Formula, Space group, Case, Method, Computed band gap Eg [eV], expt.
barium antimonate, "P-31m, no. 162", (11-20) in-plane biaxial strain of -1.2%, DFT (PBEsol), 3.02, -
rock-salt CsCl, Fm-3m, at 6 GPa, PBE0@PBE, 6.92, CsCl (Pm-3m) at ambient pressure: band gap 8.3 eV
AgCl2Na, "P3m1, no. 156", -, HSE06@PBE, 3.49, -
CdHg2S4Sn, "Pmmm, no. 47", -, r2SCAN+rVV10, 0.00, -